| compound | symmetry | functional | low-frequency dielectric constant | lab value |
|---|---|---|---|---|
| T′-Nd2CuO4 | I4/mmm | r²SCAN+D3, with HSE06's ε∞ | 15.7 | static permittivity 19.3 (single crystal, in the basal plane, 300 K, infrared reflectance) |
| cubic Sc2O3 | Ia-3 | HSEsol | 14.0 | static permittivity 14 (bixbyite) |
| α′-NaV2O5 | - | RPBE | 11.4 | static permittivity 7.5 (single crystal, along c, far-infrared interference fringes at 1.2 THz) |
| antifluorite Mg2Ge | - | HSE06 hybrid DFT | 20.8 | static permittivity 21.7 |
| cubic InP | F-43m, #216 | revPBE+D3 | 13.4 | static permittivity 12.3 (300 K) |
| Ba3MgTa2O9 | P-3m1 | r²SCAN+rVV10 | 26.1 | static permittivity 24 (ceramic, sintered at 1640 C) |
| perovskite ErFeO3 | - | HSE06 hybrid DFT | 25.7 | - |
| monoclinic SmPO4 | - | B3LYP | 11.5 | static permittivity 11.1 (ceramic, at microwave frequency) |
| scheelite-type NaIO4 | - | r²SCAN0 | 7.7 | static permittivity 6.3 (scheelite structure, polycrystal, 298 K) |
| tetragonal rutile SnO2 | - | revPBE+D3 | 12.7 | static permittivity 9 (ceramic) |
| SmScO3 | Pnma | DFT (PBEsol) | 25.0 | static permittivity 24 (capacitance at room temperature) |
| monoclinic ZnWO4 | - | r2SCAN meta-GGA | 17.8 | static permittivity 16.6 |
| Bi4O3(BO3)2 | P21/c, #14 | r²SCAN+rVV10 | 36.5 | - |
| double perovskite Sr2YTaO6 | - | DFT (PBEsol) | 28.1 | Sr(Y0.5Ta0.5)O3 (alloy, perovskite): static permittivity 28 (ceramic, microwave frequency) |
| CaSi2B2O8 | Pnma, #62 | DFT-LDA | 7.2 | static permittivity 6.74 (by parallel-plate capacitance, on a single crystal) |
| eulytine-type Bi4Ge3O12 | - | DFT-LDA | 16.2 | static permittivity 16.4 (eulytite, single crystal, 298 K) |